formula  space group  system  functional  remark  result  measured
Sr3Lu2O5Te  No. 123  -  r²SCAN  -  V/N 19.0 A^3/atom  -
HfTaNiSi2 (010) surface  No. 12  7.6 Å film  r²SCAN  -  E_vac − EF 4.45 eV  -
In3B2PAs4 (100) surface  No. 44  7.6 Å film  r²SCAN  -  mean distance to the closest neighbouring atom 2.279 Å; distance between the top and bottom atomic planes of the slab 6.983 Å; minimum interatomic distance 1.926 Å  -
SiO2  No. 182  Se-for-Si substitution, 1 in 12  HSEsol  -  calculated max. energy gap near EF 4.818 eV; calculated energy gap between occupied and unoccupied states 4.818 eV  undoped SiO2 (phase not stated): band gap 9.0 eV (300 K)
rocksalt LaSb  -  neutral H at an interstitial site, 32-atom cell  r²SCAN+SOC  -  DOS within ~0.4 eV of EF 0.250 states/eV per atom  -
CaScSe2  R-3m  (11-20) surface, 3.9 Å film  HSE06  doubtful: it includes the strain energy of another functional's geometry  surface energy γ 0.74 J m-2  -
HgZn2S3  P3m1  (11-20) surface, 3.9 Å film  LDA  -  ionization potential 5.99 eV  -
RbO4I (001) surface  No. 88  6.5 Å film  HSEsol  doubtful: it includes the strain energy of another functional's geometry  surface energy γ 0.15 J m-2  -
CoRh2Se4  No. 227  -  SevenNet-0 (machine-learned potential)  -  V/N 19.3 A^3/atom  -
PdGa5  No. 140  Au-for-Pd substitution, 1 in 4  AM05  doubtful  DOS within ~0.4 eV of EF 0.238 states/eV per atom  -
CaIrO4 (010) surface  No. 14  5.1 Å film  HSE12s  -  ionization potential 6.92 eV  -
Ta2NbVN4  No. 187  O-for-N substitution (next to 3 Ta and 3 V), 1 in 16  HSE06  -  calculated energy gap between occupied and unoccupied states 0.000 eV  -
Sc2SbSe  Pmmn  (001) surface, 13.8 Å film  r²SCAN  -  surface energy γ 1.03 J m-2  -
zincblende ZnSe  No. 216  C-for-Se substitution, 1 in 16  r²SCAN  doubtful: the moment doesn't fit the electron count, so bands are partly filled on this k-mesh  net spin magnetisation per cell 0.889 μB; highest spin moment of any atom 0.288 μB  -
Sr2GeO4  No. 14  Nb-for-Ge substitution, 1 in 4  r²SCAN  -  cell parameter a 5.872 Å; lattice constant b 7.234 Å; lattice constant c 11.21 Å; average bond length at the dopant site (4 nearest neighbors) 1.940 Å; change in average atomic volume 1.756 %  -
CsPbCO3F  P-6m2  Si substituting for C, 1 in 6  HSE06  doubtful: the cell's symmetry or starting geometry may have kept it from a lower structure  calculated max. energy gap near EF 4.832 eV; calculated energy gap between occupied and unoccupied states 4.832 eV  undoped CsPbCO3F (P-6m2): optical gap 4.15 eV (at an unstated temperature, by UV-visible diffuse reflectance)
FePt4 (110) surface  No. 87  4.3 Å film  HISS  doubtful: it includes the strain energy of another functional's geometry  surface energy γ 2.30 J m-2  -
BaSrSnGeN4  I-4  -  B1WC  -  V/N 16.1 A^3/atom  -
Pd9GaSn2  I4mm  neutral Pd vacancy (site 4 of 6), 24-atom cell, from the pure elements  r²SCAN+SOC  doubtful: it includes the strain energy of another functional's geometry  defect formation energy 0.94 eV  -
CoNiIn12  No. 139  -  MACE-MPA-0 (machine-learned potential)  -  V/N 24.0 A^3/atom  -
Mg3Ga  Pm-3m  (111) surface, 12.4 Å film  PBEsol  -  surface energy γ 0.63 J m-2  -
Zr2Co  No. 140  -  MACE-MPA-0 (machine-learned potential)  -  elastic constant C44 21.57 GPa; polycrystalline Poisson's ratio ν (Hill average) 0.408  -
diamond-cubic Ge  -  -  vdW-DF-cx  -  DOS within ~0.4 eV of EF 0.061 states/eV per atom  -
Rh3GeBi2  Cmc21  (100) surface, 17.4 Å film  HISS  -  E_vac − EF 4.51 eV  -